Computed values

GGA-PBEsol run on CaLiP in #189 finished: volume = 18.9 Å³/atom
r2SCAN+rVV10 run on Ta₂N₂PI in #7 finished: density of states within about 0.4 eV of the Fermi level = 0.373 states/eV per atom
r2SCAN meta-GGA run on Cu₂Ni₂Ir in #139 finished: density of states within about 0.2 eV of the Fermi level = 1.170 states/eV per atom, spin polarisation near the Fermi level = -48.93 %, largest spin moment on one atom = 0.644 μB
MACE-MPA-0+D3(BJ) (machine-learned potential) run on beta-Si3N4 in P63/m, started as P63 finished: volume = 10.4 Å³/atom; vs observed: volume = 10.39 Å³/atom (200 K, diffraction)
GGA-PBEsol run on Cd5S4Se in Imm2 finished: computed smallest direct gap = 0.806 eV
PBE+D3(BJ) run on CdPTe₃ in #12, uniaxial strain ∥ [100]: -2.25%, transverse dimensions constant finished: mean distance to the nearest neighbour = 2.524 Å, shortest distance from Cd to its first shell of neighbours = 2.984 Å, longest distance from Cd to its first shell of neighbours = 2.995 Å
CHGNet 0.3.0 (machine-learned potential) run on CuCl in Fm-3m finished: volume = 16.7 Å³/atom; vs observed: CuCl (P63mc): volume = 21.25 Å³/atom (diffraction)
GGA-PBE run on Nb₂TaP₃ in #156 (remark: doubtful: it includes the strain energy of another functional's geometry) finished: formation energy = -0.19 eV/atom
r2SCAN meta-GGA run on beta-Sn-type indium antimonide, biaxial ε∥ = +1.6%, (001) plane (remark: doubtful) finished: energy relative to the unstrained cell = 5.391 meV/atom
HSE06 hybrid DFT run on tetragonal barium titanate in #99, at 5 GPa finished: computed band gap = 3.24 eV; vs observed: BaTiO3 (P4mm): band gap = 3.3 eV (n-type)
GGA-PBE run on TaCrC2 in P-6m2, at 20 GPa finished: lattice constant a = 3.485 Å, lattice constant c = 4.141 Å, density = 9.794 g/cm³, mean distance to the nearest neighbour = 2.012 Å, shortest distance from Ta to its first shell of neighbours = 2.012 Å, longest distance from Ta to its first shell of neighbours = 2.071 Å
PW91 run on SnNbSr₂O₆ in #123 (remark: doubtful: it includes the strain energy of another functional's geometry) finished: formation energy = -2.58 eV/atom